We ran CHGNet 0.3.0 (machine-learned potential) on PbFe<sub>2</sub>ZrO<sub>6</sub> (#146) (remark: without LO-TO splitting) and found that its ω<sub>max</sub>(Γ) is 626 1/cm.

When Cd<sub>4</sub>Hg<sub>2</sub>S<sub>3</sub>Se<sub>3</sub> (#156) is calculated with PET-OMat-S (machine-learned potential) (remark: without LO-TO splitting), the ω<sub>max</sub>(Γ) is 262 1/cm.

When Ge<sub>3</sub>Sn (#186) is calculated with DFT (PBE) (remark: without LO-TO splitting), the ω<sub>max</sub>(Γ) is 252 1/cm.

When CoNi<sub>2</sub>WO<sub>6</sub> (#146) is calculated with SevenNet-l3i5 (machine-learned potential) (remark: without LO-TO splitting), the ω<sub>max</sub>(Γ) is 730 1/cm.

We ran PET-OMat-S (machine-learned potential) on InVCSn (#156) (remark: without LO-TO splitting) and found that its ω<sub>max</sub>(Γ) is 806 1/cm.

When B2 RuAl (Pm-3m) is calculated with DFT (PBEsol) (remark: without LO-TO splitting), the ω<sub>max</sub>(Γ) is 323 1/cm.

When ScSn<sub>2</sub> (#227) is calculated with PET-MAD-S 1.6 (machine-learned potential) (remark: without LO-TO splitting), the ω<sub>max</sub>(Γ) is 203 1/cm.

When Zr<sub>4</sub>AlInN<sub>2</sub> (#187) is calculated with PET-OMAD-S (machine-learned potential) (remark: without LO-TO splitting), the ω<sub>max</sub>(Γ) is 531 1/cm.

We ran DFT (PBE) on a 2D form of MoSe<sub>2</sub> (uniaxially strained by +1% along a shortest lattice vector) (remark: without LO-TO splitting) and found that its ω<sub>max</sub>(Γ) is 343 1/cm.

When Co<sub>2</sub>SiWO<sub>7</sub> (#8) is calculated with PET-OMat-S (machine-learned potential) (remark: without LO-TO splitting), the ω<sub>max</sub>(Γ) is 998 1/cm.

We ran SevenNet-l3i5 (machine-learned potential) on CsLi<sub>3</sub>O<sub>2</sub> (#164) (remark: without LO-TO splitting) and found that its ω<sub>max</sub>(Γ) is 897 1/cm.

When TiMo (Cmmm) (+1% uniaxial strain along [001]) is calculated with MACE-MPA-0 (machine-learned potential) (remark: without LO-TO splitting), the ω<sub>max</sub>(Γ) is 226 1/cm.

When anatase HfO2 (I41/amd) (+1% biaxial strain in the (001) plane, other dimensions held) is calculated with DFT (r2SCAN) (remark: without LO-TO splitting), the ω<sub>max</sub>(Γ) is 636 1/cm. When unstrained HfO2 (P21/c) is measured, the highest zone-centre phonon is 773 cm⁻¹ (Raman scattering).

We ran DFT (PBE) on InAl<sub>2</sub>P<sub>3</sub> (#156) (under an applied pressure of 4 GPa) (remark: without LO-TO splitting) and found that its ω<sub>max</sub>(Γ) is 454 1/cm.

We ran PET-OMAD-S+D3(BJ) (machine-learned potential) on a 2D form of BiSbSe<sub>3</sub> (+0.75% equibiaxial in-plane strain) (remark: without LO-TO splitting) and found that its ω<sub>max</sub>(Γ) is 212 1/cm.

We ran r2SCAN+rVV10 on PtS<sub>2</sub> (#164) ((0001) biaxial strain, ε = -1%) (remark: doubtful: it relaxed to a cell whose proportions differ from the given one's by over 8%; without LO-TO splitting) and found that its ω<sub>max</sub>(Γ) is 348 1/cm. As measured, PtS2 (P-3m1) has a highest zone-centre phonon of 343 cm⁻¹ (film, Raman).

We ran SevenNet-l3i5 (machine-learned potential) on B2 WMo (#221) (remark: without LO-TO splitting) and found that its ω<sub>max</sub>(Γ) is 109 1/cm.

When L10 VIr (P4/mmm) is calculated with revPBE (remark: without LO-TO splitting), the ω<sub>max</sub>(Γ) is 232 1/cm.

When BaPbBr<sub>6</sub> (#166) is calculated with DFT (PBEsol) (remark: without LO-TO splitting), the ω<sub>max</sub>(Γ) is 160 1/cm.

We ran MACE-MPA-0 (machine-learned potential) on Cu<sub>3</sub>PO<sub>4</sub>F<sub>3</sub> (#146) (remark: without LO-TO splitting) and found that its ω<sub>max</sub>(Γ) is 925 1/cm.

We ran SevenNet-0 (machine-learned potential) on Co3Ni4Fe (P2/m) (remark: without LO-TO splitting) and found that its ω<sub>max</sub>(Γ) is 287 1/cm.

We ran EAM (force field) on Pd<sub>3</sub>Au<sub>5</sub> (#99) (remark: without LO-TO splitting) and found that its ω<sub>max</sub>(Γ) is 175 1/cm.

We ran SCC-DFTB+LJ (tight binding) on a 2D form of C (uniaxially strained in-plane by +2.4%, normal to a shortest lattice vector) (remark: without LO-TO splitting) and found that its ω<sub>max</sub>(Γ) is 1740 1/cm.

When CrMoN<sub>2</sub> (#164) is calculated with DFT (PBEsol) (remark: without LO-TO splitting), the ω<sub>max</sub>(Γ) is 649 1/cm.

When 1T-HfSe<sub>2</sub> ((0001) biaxial strain, ε = -1.5%) is calculated with PBE+D3(BJ) (remark: without LO-TO splitting), the ω<sub>max</sub>(Γ) is 228 1/cm.

We ran DFT (LDA) on In<sub>2</sub>CS (#156) (remark: without LO-TO splitting) and found that its ω<sub>max</sub>(Γ) is 546 1/cm.

We ran PBE+D3 on GaAl<sub>2</sub>PAs<sub>2</sub> (#119) ((001) biaxial strain, ε = +3%) (remark: without LO-TO splitting) and found that its ω<sub>max</sub>(Γ) is 395 1/cm.

We ran DFT (PBE) on InAs (uniaxially strained by -1% along [111]) (remark: without LO-TO splitting) and found that its ω<sub>max</sub>(Γ) is 204 1/cm. As measured, unstrained InAs (F-43m) has a highest zone-centre phonon of 215 cm⁻¹ (polycrystal, far-infrared reflectivity).

When CdPbSeTe (#25) is calculated with PBE+D3(BJ) (remark: without LO-TO splitting), the ω<sub>max</sub>(Γ) is 163 1/cm.

When YC<sub>6</sub> (#221) is calculated with SevenNet-l3i5 (machine-learned potential) (remark: without LO-TO splitting), the ω<sub>max</sub>(Γ) is 2149 1/cm.

We ran DFT (PBEsol) on Au<sub>2</sub>PdSn (#187) (remark: without LO-TO splitting) and found that its ω<sub>max</sub>(Γ) is 173 1/cm.

When Hg<sub>2</sub>MgSTe<sub>2</sub> (#44) (uniaxially strained by +1% along [100]) is calculated with DFT (PBEsol) (remark: without LO-TO splitting), the ω<sub>max</sub>(Γ) is 319 1/cm.